Computed values

GGA-PBE predicts that cubic perovskite barium zirconate (+1.6% equibiaxial strain in (110)) (remark: without LO-TO splitting) has a highest zone-center phonon frequency of 463 cm-1. When unstrained BaZrO3 (cubic perovskite, Pm-3m) is measured, the highest zone-centre phonon is 516 cm⁻¹ (single crystal, infrared reflectivity with Kramers-Kronig analysis).